compound; space group; case; measured; method; remark; calculated lowest direct band-gap energy E_dir [eV]
rhombohedral In₂AlScO₆; R3; uniaxially strained by -4.5% along [0001], zero transverse strain; -; PBEsol0; -; 4.994
trigonal YLuO₃; P3m1; -; -; LDA; -; 4.627
Sc3Al2GaN6; R3; -; -; HSE06; -; 3.995
rhombohedral Al₂GaInO₆; R3; -; -; MS2; -; 3.345
cubic perovskite strontium titanium trioxide; -; (001)-plane biaxial strain: +4.5%, cell clamped out of plane; unstrained SrTiO3 (perovskite, Pm-3m): smallest direct gap 3.75 eV (ellipsometry); GW (G₀W₀@PBE); -; 3.364
4H-zinc monosulfide; -; -; band gap 3.85 eV (4H); PBE+D3(BJ); -; 2.005
monoclinic hafnium zirconate; P2₁/m; -; -; PBE0@PBE; -; 7.056
rock-salt barium monoselenide; -; -; smallest direct gap 3.66 eV (NaCl type, single crystal, 2 K, direct gap at X point); HSE06@PBE; -; 3.044
monoclinic Zn₂CdMgO₄; Pm; +1.5% shear deformation between [100] and [010]; -; PBE0@PBE; -; 3.053
rock-salt magnesium monosulfide; -; +1.8% shear deformation between [001] and [110]; -; B3LYP; -; 5.112
layered lithium cobalt dioxide; R3̄m; -; -; GW (G₀W₀@PBEsol); -; 1.848
rhombohedral MoAsBr; R3m; 2 GPa; -; r²SCAN+rVV10; -; 0.955
rock-salt indium mononitride; Fm3̄m; -; InN (P63mc): band gap 0.69 eV; LDA; -; 1.161
orthorhombic MoWTe₄; Pmmn; uniaxial strain ε = +0.75% along [001]; -; HSE06@PBE; -; 1.290
trigonal GaAlAs₂; P3m1; -; -; GW (G₀W₀@LDA); -; 1.264
rutile titanium(IV) oxide; -; -; smallest direct gap 3.2 eV (rutile); PBE0; -; 4.082
tetragonal ZrHfN₂F₂; P4̄m2; -; -; GW (G₀W₀@PBEsol); -; 5.029
Cu4SiCO6; C2; at 8 GPa; -; HSE03; -; 2.781
aluminium nitride; -; 2D slab; -; PBEsol+D3(BJ); -; 3.665
monoclinic Ga₅PAs₃Sb; Cm; -; -; HSE06; -; 1.258
ReO3-type tungstia; -; (001) biaxial strain, ε = -0.75%; unstrained WO3 (P21/c): smallest direct gap 3.5 eV (direct optical gap, photoelectrochemical); BLYP; -; 1.525
HfTiO4; C2/m; +0.8% biaxial strain in the (001) plane; -; rev-vdW-DF2; -; 2.993
orthorhombic In₆P₅As; C222; (001) biaxial strain, ε = -0.8%; -; HSE06@PBE; -; 0.882
rhombohedral YbNaSe₂; R3̄m; -; -; mBJ+SOC; 4f levels left out; 3.693
zinc-blende cadmium(II) telluride; F4̄3m; uniaxially strained by +3.6% along [001], zero transverse strain; CdTe (F-43m): band gap 1.4 eV (p-type electrode); B3LYP+D3(BJ); -; 1.711
hexagonal scandium oxysulphide; P6₃/mmc; uniaxially strained by +1.5% along [11̄00], zero transverse strain; -; HSEsol; -; 3.658
GeSi2C3; P3m1; on the lattice of SnSi2C3; -; HSE06; -; 4.184
orthorhombic AlGa₂Sb₃; Imm2; -; -; GW (G₀W₀@PBE); -; 0.879
Sn₂SSe; -; 2D slab; -; LAK; -; 1.508
tetragonal Y₂GaInN₄; P4̄2m; -; -; HSE06; -; 1.599
rhombohedral nitrate of soda; R32; +4.5% shear deformation between [11̄00] and [0001]; -; PBEsol; -; 3.347
hexagonal ReSr₃H₇; P6₃/mmc; uniaxial strain ε = +3% along [0001]; -; PBEsol; -; 0.896